How well do first-principles methods describe Na3VS4 (P-421c)?

Band gap. Calculations give 2.47 eV with HSE and 1.75 eV with r²SCAN. In the lab it is 2.1 eV (optical gap, roughly, at an unstated temperature, by diffuse reflectance, on a powder).

Volume. Calculations give 22.48 Å³/atom with r²SCAN. Measurements give 22.65 Å³/atom (293 K, diffraction).